Compound; Symmetry; Case; Theory; Atomic volume [Å³ per atom]; experimental value
CsY2TlTe4; P-6m2; -1.2% biaxial strain in the (0001) plane; PET-OMat-S (machine-learned potential); 37.0; -
OsRhPtNi; #47; -; MACE-MPA-0 (machine-learned potential); 13.8; -
Mn3Fe3Pt2Ni2; #99; at 6 GPa; DFT (PBEsol); 11.9; -
TiSi2-type titanium digermanide; -; +1% uniaxial strain along [100]; r2SCAN meta-GGA; 15.9; unstrained TiGe2 (Fddd): volume 15.97 Å³/atom (diffraction)
SrAu2GeS2Se2; #18; P21212 order with 54% unlike pairs; HSE06 hybrid DFT; 26.8; -
lacunar spinel Nb4GaS8; -; -; TM; 19.0; volume 19.14 Å³/atom (293 K, diffraction)
Bi2Ge2O7; #12; -; r2SCAN meta-GGA; 14.8; -
niobium diselenide (NbSe2); #205; -; rev-vdW-DF2; 21.6; NbSe2 (P-6m2): volume 22.24 Å³/atom (diffraction)
NbW2; Fd-3m; -; r²SCAN+rVV10; 17.4; -
Sr2Pt6Sn; #12; -; DFT (PBEsol); 19.5; -
In7AlSb8; Pmm2; -; DFT (PBEsol); 26.2; -
RuRh3Al4; #123; -; r2SCAN meta-GGA; 13.2; -